Simulation summary

LaRu2SiAs [I4mm], -1% biaxial strain in the (001) plane | r2SCAN meta-GGA | electronic density of states near the Fermi level (within about 0.2 eV) 0.442 states/eV per atom | energy relative to the unstrained structure 3.645 meV/atom | half-trace of the in-plane stress tensor (compression negative) -3.145 GPa
O8 Pb2 Ti3 [C2/m], +1.5% (010) biaxial strain | r2SCAN meta-GGA | static relative permittivity 66.8
Ba2 S1 Te1 [R$\bar{3}$m] | M06-SX | computed band gap 2.26 eV
rhombohedral zinc indium sulfide [R3m] | SevenNet-l3i5+D3(BJ) (machine-learned potential) | lowest Γ-point phonon frequency excluding acoustic modes (imaginary reported as negative) 23.75 cm⁻¹
Al4 Ni1 Sc3 [Im$\bar{3}$m] | DFT-LDA | compression modulus 96 GPa
Mg1 O2 Zn1 [C2/m], -2% strain applied along the [010] axis | rigid-ion Morse (force field) | volume per atom 9.2 A^3/atom
Al1 As3 B1 In1 [P3m1] | HSE06 hybrid DFT (remark: without LO-TO splitting) | ω$_{max}$(Γ) 640 cm⁻¹
CaAuSi [P4/nmm] | HSE06 hybrid DFT | electronic density of states near the Fermi level (within about 0.2 eV) 0.424 states/eV per atom
Hf$_2$SnN MAX phase | DFT (PBEsol) | compression modulus 162 GPa
Ga1 Ir2 Zr1 [I4/mmm] | r2SCAN meta-GGA | volume per atom 15.8 A^3/atom
rocksalt calcium oxide [Fm$\bar{3}$m], at p = 4 GPa | SCAN+rVV10 | volume per atom 13.3 A^3/atom; vs measured: CaO (Fm-3m) at ambient pressure: volume 13.97 Å³/atom (293 K, diffraction)
K2 Mg1 S4 Si1 [I$\bar{4}$2m] | DFT-LDA | m$_e$* 0.29 m_0